Calculations on orthorhombic PtNi2 (Immm, No. 71) with r2SCAN meta-GGA yield a volume of 12.3 Å³/atom.
With HSE06 hybrid DFT, we obtain for monoclinic CuTa2O6 (copper(II) tantalate) (P2_1/c, No. 14) a volume of 11.4 Å³/atom.
Calculations on rhombohedral Sn2RbCsO3 (R-3m, No. 166) with HSE06 hybrid DFT yield a volume of 25.4 Å³/atom.
With DFT-LDA, we obtain for tetragonal Nb4SiSb4 (I4/m, No. 87) a volume of 19.6 Å³/atom.
Calculations on rhombohedral ordered Na0.75Li0.25NbO3 (R-3, No. 148) with DFT (PBEsol) yield a volume of 12.4 Å³/atom.
With r2SCAN+rVV10, we obtain for orthorhombic ThSi (thorium monosilicide) (Cmcm, No. 63) a volume of 24.2 Å³/atom. As measured, ThSi (Pnma) has a volume of 24.08 Å³/atom (diffraction).
With r2SCAN meta-GGA, we obtain for tetragonal Cu8Pt16TiLu7 (P4/mmm, No. 123) a volume of 15.9 Å³/atom.
Calculations on triclinic Nb2BeRb4Te8 (P-1, No. 2) with r2SCAN+rVV10 yield a volume of 38.8 Å³/atom.